{"formula": "half-Heusler NiScSb", "case": "neutral antisite Sc on the Ni sublattice (Sc_Ni), 24-atom supercell, referenced to the pure elements", "xc": "r2SCAN", "ΔE_f [eV]": 4.6}
{"formula": "InGaSe2", "case": "Zn substituting for In in a sheet, 1 in 9", "xc": "PBE", "remark": "doubtful", "cell spin magnetic moment [μ_B]": 0.500, "largest atomic spin magnetic moment [μ_B]": 0.055}
{"formula": "zincblende Si₀.₅Ge₀.₅", "case": "(110) surface, d_slab = 7.9 Å, hydrogen termination", "xc": "WC", "remark": "doubtful: it includes the strain energy of another functional's geometry", "surface energy referenced to the bulk and molecular H₂ [J/m^2]": 0.250}
{"formula": "BaS₂", "sg": "C2/c", "xc": "PBE", "average nearest-neighbor distance for sulfur atoms [Å]": 2.122}
{"formula": "AlAs", "case": "(10-10) film, about 14 Å thick, with N for the outermost As", "xc": "PBEsol", "average nearest-neighbor distance [Å]": 2.253, "thickness between the outermost atoms [Å]": 9.957, "nearest-neighbour separation between a substitutional atom and the host film [Å]": 1.814}
{"formula": "Sn₂NiFe", "sg": "P6/mmm", "xc": "LDA", "N(E) within ~0.4 eV of E_F [states/eV per atom]": 0.824, "spin polarization near the Fermi level [%]": -23.29, "largest atomic spin magnetic moment [μ_B]": 1.766}
{"formula": "Tl₂Au", "sg": "I4/mcm", "xc": "PBEsol", "unit-cell parameter a [Å]": 7.192, "c-axis length [Å]": 5.631, "volumetric mass density [g/cc]": 13.81, "average nearest-neighbor distance [Å]": 2.983, "minimum nearest-neighbour distance [Å]": 2.815, "lab value": "a = 7.26, c = 5.6 Å (diffraction)"}
{"formula": "ZrHfAl₄C₅", "sg": "R3m", "xc": "r2SCAN", "N(E) within ~0.4 eV of E_F [states/eV per atom]": 0.144}
{"formula": "tetragonal MgF₂", "xc": "PBEsol", "average high-frequency dielectric constant": 2.040, "orientationally averaged refractive index in the long-wavelength limit": 1.428, "n_e − n_o": 0.013, "lab value": "electronic permittivity = 1.9 (rutile), refractive index = 1.39 (at 500 nm, wavelength approximate), size of the birefringence = 0.012 (single crystal, at 589.3 nm)"}
{"formula": "In", "sg": "P63/mmc", "xc": "PBE", "remark": "doubtful", "avg. Fermi velocity v_F [10⁵ m/s]": 9.552}
{"formula": "Ti₄Pb₂CaSrO₁₂", "sg": "I4/mmm", "xc": "r2SCAN", "remark": "doubtful", "m_e* [m0]": 0.67}
{"formula": "ZnBeO₂", "sg": "I4̄2d", "case": "(110) surface, 9.1 Å thick layer", "xc": "PBEsol", "ionization potential [eV]": 6.4}